Computed values

α-MoB2 [P6/mmm], +0.75% shear strain between [0001] and [11-20]
functional: MACE-MPA-0 (machine-learned potential)
energy relative to the unstrained cell: 0.161 meV/atom
shear stress: 0.802 GPa

hafnium ditelluride [P-3m1, trigonal]
functional: PBE+D3(BJ)
density: 8.374 g/cm³
mean distance to the nearest neighbour: 2.872 Å
lattice constant a: 3.889 Å
lattice constant c: 6.567 Å
mean distance from the Te site to its 3 nearest neighbours: 2.872 Å
experiment: a = 3.951, c = 6.659 Å (CdI2 type)

ordered In<sub>0.8</sub>Al<sub>0.2</sub>P [Cm, monoclinic], -2.25% uniaxial strain along [010]
functional: PBEsol+D3(BJ)
theoretical band gap: 1.1 eV
experiment: In0.8Al0.2P (P63mc): band gap 1.8 eV (nanostructure, 300 K, broad cathodoluminescence peak assigned to the shell)

Ge<sub>4</sub>Ta<sub>2</sub>TiV [P2/m, monoclinic]
functional: DFT (PBE)
density of states within about 0.2 eV of the Fermi level: 0.691 states/eV per atom
spin polarisation near the Fermi level: 7.73 %
largest spin moment on one atom: 0.934 μB

Sb2TiAlO6 [Pmm2]
functional: DFT (r2SCAN)
density of states within about 0.2 eV of the Fermi level: 0.125 states/eV per atom
spin polarisation near the Fermi level: 68.41 %
largest spin moment on one atom: 0.645 μB

fcc silver
functional: SevenNet-0 (machine-learned potential)
volume: 18 Å³/atom
experiment: volume 17.06 Å³/atom (diffraction)

In2PBr, sheet
functional: DFT (PBEsol)
electron affinity: 5.3 eV

HfPtSi [F-43m, cubic]
functional: DFT (PBE)
lattice constant a: 6.107 Å
density: 11.71 g/cm³
mean distance to the nearest neighbour: 2.644 Å
shortest distance from Si to its first shell of neighbours: 2.644 Å
longest distance from Si to its first shell of neighbours: 2.644 Å

TaNbAsSb [Pc]
functional: PET-OMat-S (machine-learned potential)
bulk modulus: 146 GPa

PtNi3Pb2Si2 [Pm]
functional: SevenNet-l3i5 (machine-learned potential)
volume: 17 Å³/atom

Mg<sub>2</sub>STe<sub>2</sub>Zn [P3m1, trigonal], on the lattice of Cd2ZnSTe2
functional: DFT (PBE)
mean distance to the nearest neighbour: 2.642 Å
mean distance from the Mg site to its 4 nearest neighbours: 2.756 Å

cubic barium zirconate, -1.5% biaxial strain in the (001) plane
functional: DFT-LDA
lowest optical phonon at the zone centre (negative if imaginary): 90.41 cm⁻¹
mean electronic relative permittivity: 4.932
experiment: unstrained BaZrO3 (Pm-3m): electronic permittivity 4